Calculated properties

[r2SCAN+D3(BJ)] As in C2/m, no. 12: cell volume per atom = 21.7 Å³ per atom [experimental value: As (R-3m): volume = 21.52 Å³/atom (299 K, diffraction)]
[DFT (PBEsol)] ScPt5In2 in I4/mmm, no. 139: cell volume per atom = 16.4 Å³ per atom
[DFT (PBEsol)] TiRhPtCu in Pmmm, no. 47, under an applied pressure of 1.5 GPa: cell volume per atom = 13.5 Å³ per atom
[SevenNet-0 (machine-learned potential)] Mo2Ga3Si in Fdd2, no. 43 (remark: doubtful: it relaxed to a cell whose proportions differ from the given one's by over 8%): cell volume per atom = 16.1 Å³ per atom